Computed values

HSE06 hybrid DFT run on monoclinic GeTiO4 (space group Cc) (remark: without LO-TO splitting) finished: top optical phonon = 1048 cm⁻¹
DFT (PBEsol) run on trigonal Mg6Cu2Pd (space group P-3m1) (remark: without LO-TO splitting) finished: top optical phonon = 313 cm⁻¹
r2SCAN meta-GGA run on TlAlCl2F4 (space group C2/m), on the lattice of TlGaCl2F4 (remark: without LO-TO splitting) finished: top optical phonon = 641 cm⁻¹
DFT (PBEsol) run on Ga2AlBAs4 (space group P3m1), on the lattice of Ga2AlBP4 (remark: without LO-TO splitting) finished: top optical phonon = 668 cm⁻¹
PET-OMat-S (machine-learned potential) run on tetragonal Li2SnGeS4 (space group I-42m) (remark: without LO-TO splitting) finished: top optical phonon = 384 cm⁻¹
DFT (PBEsol) run on La3Ga2 (space group I4/mmm), +3% biaxial strain in the (001) plane (remark: without LO-TO splitting) finished: top optical phonon = 125 cm⁻¹
r2SCAN meta-GGA run on tetragonal HfZr5Rh4Cu2 (space group I4mm), +3% biaxial strain in the (110) plane (remark: without LO-TO splitting) finished: top optical phonon = 220 cm⁻¹
r2SCAN meta-GGA run on TaNbMo8 (space group Cmmm), +1% biaxial strain in the (001) plane (remark: without LO-TO splitting) finished: top optical phonon = 264 cm⁻¹
PET-OMat-S (machine-learned potential) run on tetragonal SrAuCuGe2 (space group I-4m2) (remark: without LO-TO splitting) finished: top optical phonon = 199 cm⁻¹
DFT (PBEsol) run on tetragonal Mo3Al2 (space group P4/mbm) (remark: without LO-TO splitting) finished: top optical phonon = 492 cm⁻¹
DFT (PBEsol) run on Ta2GaC MAX phase (space group P63/mmc), +2.4% biaxial strain in the (0001) plane (remark: without LO-TO splitting) finished: top optical phonon = 662 cm⁻¹
rVV10 run on ZrTiTe4 (space group C2/m), -1.2% uniaxial strain along [100] (remark: without LO-TO splitting) finished: top optical phonon = 230 cm⁻¹
revPBE0 run on orthorhombic LaAuO3 (space group Ama2) (remark: without LO-TO splitting) finished: top optical phonon = 675 cm⁻¹
MACE-MPA-0 (machine-learned potential) run on tetragonal Ca3BeN2O (space group P4/mmm), on the lattice of Sr3BeN2O (remark: without LO-TO splitting) finished: top optical phonon = 1115 cm⁻¹
PET-OMAD-S (machine-learned potential) run on IrRhPt10 (space group I4/mmm), -1.5% biaxial strain in the (001) plane (remark: without LO-TO splitting) finished: top optical phonon = 212 cm⁻¹
DFT (PBEsol) run on rhombohedral ScInN2 (space group R3m) (remark: without LO-TO splitting) finished: top optical phonon = 632 cm⁻¹
r2SCAN meta-GGA run on orthorhombic TaFe3Ni2 (space group Fmm2) (remark: without LO-TO splitting) finished: top optical phonon = 378 cm⁻¹
DFT (PBEsol) run on orthorhombic NbPt2 (space group Immm), on the lattice of NbCo2 (remark: without LO-TO splitting) finished: top optical phonon = 315 cm⁻¹
r2SCAN meta-GGA run on SiS2 (space group Pna21), +0.75% biaxial strain in the (001) plane (remark: without LO-TO splitting) finished: top optical phonon = 570 cm⁻¹ [experimental value: unstrained SiS2 (bulk chain structure of edge-sharing tetrahedra, Ibam): highest zone-centre phonon = 630 cm⁻¹ (Raman)]
r2SCAN meta-GGA run on trigonal Ba3Al2MoO9 (space group P-3m1), at 4 GPa (remark: without LO-TO splitting) finished: top optical phonon = 765 cm⁻¹
PBEsol+D3(BJ) run on GeF4 (space group I-43m), at 2 GPa (remark: without LO-TO splitting) finished: top optical phonon = 720 cm⁻¹
SevenNet-l3i5 (machine-learned potential) run on rhombohedral VTiCN (space group R3m) (remark: without LO-TO splitting) finished: top optical phonon = 648 cm⁻¹
DFT-LDA run on Ti3SO5 (space group P31m) (remark: without LO-TO splitting) finished: top optical phonon = 635 cm⁻¹
PET-OMat-S (machine-learned potential) run on orthorhombic HfZr2Co6Sn3 (space group Immm) (remark: without LO-TO splitting) finished: top optical phonon = 219 cm⁻¹
r²SCAN+D4 run on rhombohedral LiLuC2O6 (space group R-3) (remark: without LO-TO splitting) finished: top optical phonon = 1450 cm⁻¹
HSE12s run on LaFeSi3 (space group I4mm) (remark: without LO-TO splitting) finished: top optical phonon = 392 cm⁻¹
PET-OMat-S (machine-learned potential) run on cubic Zr3As (space group Pm-3n) (remark: without LO-TO splitting) finished: top optical phonon = 225 cm⁻¹
DFT (PBEsol) run on Ga4S4TeSe (space group Imm2) (remark: without LO-TO splitting) finished: top optical phonon = 380 cm⁻¹
r2SCAN meta-GGA run on Sc2Sn (space group P63/mmc) (remark: without LO-TO splitting) finished: top optical phonon = 242 cm⁻¹
DFT (PBEsol) run on α-GeTe (space group R3m) (remark: without LO-TO splitting) finished: top optical phonon = 120 cm⁻¹ [experimental value: highest zone-centre phonon = 123 cm⁻¹ (rhombohedral, A1 mode, Raman)]
HSE06 hybrid DFT run on LaCuSi (space group P63/mmc), -4.5% uniaxial strain along [11-20] (remark: without LO-TO splitting) finished: top optical phonon = 304 cm⁻¹
HISS run on γ′-Ni3Al (space group Pm-3m), +3.6% biaxial strain in the (110) plane (remark: without LO-TO splitting) finished: top optical phonon = 330 cm⁻¹